Calculated properties

PBEsol predicts that ReIrCu2N6 in No. 148 (under 4 GPa pressure) has a lattice constant a of 5.073 angstrom, a unit-cell parameter c of 13.46 angstrom, a calculated density of 9.789 g/cc and an avg. NN distance rNN of 1.932 angstrom.
PBE0@PBE gives NbO2 in I41/a a computed Eg (direct) of 1.892 eV.
MACE-MPA-0 (machine-learned potential) predicts that SrInTiO4 in No. 107 (under 5 GPa pressure) has an average volume per atom of 13.5 Å³/atom.
GFN1-xTB (tight binding) gives gamma-CuCl (uniaxial strain ∥ [110]: +4.5%, transverse dimensions constant) a computed Eg (direct) of 1.708 eV. Experiment gives unstrained CuCl (F-43m) a band gap of 3.4 eV.
PBEsol predicts that cubic perovskite CaZrO3 (under 1.5 GPa pressure) (remark: doubtful) has a hole eff. mass (directional harmonic avg.) of 1.243 m_e.
PBEsol predicts that Ga2InBN4 in No. 8 has a calculated density of 6.162 g/cc, an avg. NN distance rNN of 1.774 angstrom, a lattice constant a of 11.46 angstrom, a unit cell dimension b of 3.106 angstrom, a unit-cell parameter c of 5.415 angstrom and a conventional unit cell angle β of 116.1 °.
optB88-vdW gives Na2NiO2 in No. 71 (remark: doubtful: it includes the strain energy of another functional's geometry) a formation energy from the elements of -1.43 eV per atom.
PBE gives Cs2Ni2Cl3I3 in Cm (spins alternating (001) planes) a computed VBM–CBM gap of 0.96 eV.
PBE gives Fe2IrPd in No. 123 (remark: not the ground state) an electronic density of states near the Fermi level (within about 0.2 eV) of 1.121 states/eV per atom, a Fermi-surface average of vF of 3.045 10⁵ m/s, a near-EF spin polarization of 2.60 % and a highest spin moment of any atom of 2.731 Bohr magnetons.
PET-OMat-S (machine-learned potential) gives NiIn3 in No. 221 a relative energy vs. the Immm polymorph of 241.2 meV/atom.
MACE-MPA-0 (machine-learned potential) predicts that ordered Sn0.25Si0.5Ge0.25S2 in No. 3 (remark: doubtful: it relaxed to a cell whose proportions differ from the given one's by over 8%) has a wavenumber of the lowest-lying optical phonon at the Brillouin zone centre (negative if imaginary) of 21.97 cm⁻¹.
PBEsol predicts that Zn2ScAl3O8 in R-3m has an average volume per atom of 10.0 Å³/atom.
PBE+U predicts that Co4InFeO7 in No. 194 has an average volume per atom of 12.3 Å³/atom.
PBEsol gives MgZn3O4 in P3m1 (+1.2% biaxial strain in the (11-20) plane) a strain energy of 1.956 meV/atom and an average in-plane stress (tensile positive) of 2.243 GPa.
CHGNet 0.3.0 (machine-learned potential) predicts that ordered In1.5Ga0.5O3 in No. 146 ((10-10) plane strained biaxially by +1.6%, remaining dimensions unchanged) has a strain energy of 5.877 meV/atom and an average in-plane stress (tensile positive) of 4.573 GPa.
PET-OMAD-S (machine-learned potential) predicts that In4GaP5 in Imm2 has an average volume per atom of 24.3 Å³/atom.
PBEsol predicts that LuNbO4 in P-4m2 has a formation energy from the elements of -3.02 eV per atom.
PET-OMat-S (machine-learned potential) gives VTa3P4 in No. 25 an average volume per atom of 15.3 Å³/atom.
LDA predicts that AuBe5-type ZrNi5 in F-43m (-1.2% biaxial strain in the (111) plane) (remark: doubtful) has a magnetic moment of 0.10 μB per atom.
MACE-MPA-0 (machine-learned potential) predicts that PbRuSe4 in Cmmm has an average volume per atom of 27.4 Å³/atom.
r²SCAN0 predicts that ZrPtSe4 in No. 10 (+2.25% shear deformation between [001] and [010]) has a computed VBM–CBM gap of 1.10 eV.
PBEsol predicts that Pb2GaTaN4 in No. 99 (under 9 GPa pressure) has a lattice constant a of 3.824 angstrom, a unit-cell parameter c of 7.531 angstrom, a calculated density of 10.88 g/cc, an avg. NN distance rNN of 2.024 angstrom, a minimum distance from Pb to its nearest neighbors of 2.206 angstrom and a longest Pb–X distance (X = first-shell neighbor) of 2.338 angstrom.
LDA predicts that CeOSe in No. 216 has a hole eff. mass (directional harmonic avg.) of 1.153 m_e.
PW91 gives SrIn2S4 in No. 66 an average electron effective mass of 0.28 m_e.